- YCuO2 (space group P4/mmm): r2SCAN meta-GGA compression modulus 164 GPa
- Ba4Be4Si19 (space group P-43n): r2SCAN meta-GGA volume 19.8 Å³ per atom
- YInN2 (space group Pmn21): r2SCAN meta-GGA volume 15.2 Å³ per atom
- Zn11Ga2O14 (space group R3m), NM calculation: r2SCAN+U density 5.79 g/cm3
- Cs2InBi (space group Ibca): r2SCAN meta-GGA formation energy from the elements -0.42 eV/atom
- ZnAl2TiS6 (space group Imma), no spin: r2SCAN+rVV10 volume 18.5 Å³ per atom
- CaSn8 (space group R-3m): r2SCAN with spin-orbit coupling r2SCAN+SOC band gap 0.00 eV
- SiTeS4 (space group P1): r2SCAN+rVV10 density 2.81 g/cm3, energy above the convex hull of competing phases 23 meV atom⁻¹, crystal binding energy relative to isolated atoms 3.62 eV/atom
- CaBe2N2 (space group I4/mcm): diffusion Monte Carlo on cohesion (with LDA's fixed nodes) DMC cohesive energy 4.90 eV/atom
- FeSi2B12 (space group Pnma): r2SCAN meta-GGA magnetization M 0.00 Bohr magnetons per atom
- Zn2SbAs (space group P2_12_12_1): r2SCAN+rVV10 density 6.31 g/cm3, energy above the convex hull of competing phases 43 meV atom⁻¹, crystal binding energy relative to isolated atoms 2.41 eV/atom
- NiFeHfO5 (space group Pmmn): r2SCAN+U maximum local magnetic moment 3.77 μ_B, net magnetization 0.00 T, ferromagnetic stabilization energy relative to the lowest competing magnetic order -85 meV per magnetic atom
- Nb3Se2 (space group I4/mmm): r2SCAN+rVV10 magnetization M 0.00 Bohr magnetons per atom
- CrFeAs (space group P-62m): r2SCAN meta-GGA magnetization M 0.38 Bohr magnetons per atom
- Mn2ZnC (space group R-3m): r2SCAN meta-GGA volume 11.3 Å³ per atom
- Mn2CuBe7Al2 (space group R-3m): r2SCAN meta-GGA compression modulus 118 GPa
- YCr (space group Pm-3m): r2SCAN meta-GGA ferromagnetic stabilization energy relative to the lowest competing magnetic order -379 meV per magnetic atom
- La2CuTiO6 (space group Pca2_1): HSE06 hybrid DFT formation energy from the elements -2.86 eV/atom
- zirconium titanate (space group P2/c): HSE06 hybrid DFT calculated electronic band gap 4.75 eV [measured: ZrTiO4 (alloy, Pbcn): band gap = 3.65 eV (diffuse reflectance at room temperature)]
- V12Cu3Ga4AlN4 (space group R3): r2SCAN meta-GGA magnetization M 0.00 Bohr magnetons per atom
- BaHfSnTe5 (space group P1): r2SCAN meta-GGA volume 36.9 Å³ per atom
- manganese(II) bromide (space group P-3): r2SCAN+U+rVV10 magnetization M 1.19 Bohr magnetons per atom
- MoBe12 (space group I4/mmm): r2SCAN meta-GGA magnetization M 0.00 Bohr magnetons per atom
- NaHgAs (space group Fddd): r2SCAN+rVV10 volume 27.6 Å³ per atom
- chromium monotelluride (space group F-43m): r2SCAN meta-GGA shear modulus 5 GPa, Young's modulus E 13 GPa
- MgCoB2O5 (space group P-1): r2SCAN+U volume 9.6 Å³ per atom
- LiCa2CuSeS2 (space group R3m): r2SCAN meta-GGA formation energy from the elements -1.72 eV/atom
- IrV2O7 (space group P-1): r2SCAN+rVV10 formation energy from the elements -1.95 eV/atom
- KSrNbVO6 (space group Fddd), double counting: following, bands: r2scan, kelvin: 600: r2SCAN+DMFT at 600 K, paramagnetic Eg (DMFT, paramagnetic) 0.0 eV, largest persistent on-site moment along one axis in the paramagnetic DMFT solution 0.59 μ_B, largest DMFT instantaneous on-site magnetic moment (z component) 1.56 μ_B
- Ag3Al11O18 (space group C2/m): r2SCAN meta-GGA formation energy from the elements -2.83 eV/atom
- rock-salt lanthanum antimonide (space group Fm-3m): r2SCAN meta-GGA volume 35.3 Å³ per atom [measured: volume = 34.17 Å³/atom (diffraction)]
- Cu2GeO4 (space group I4_1/a): r2SCAN+U+rVV10 density 5.42 g/cm3, energy above the convex hull of competing phases 145 meV atom⁻¹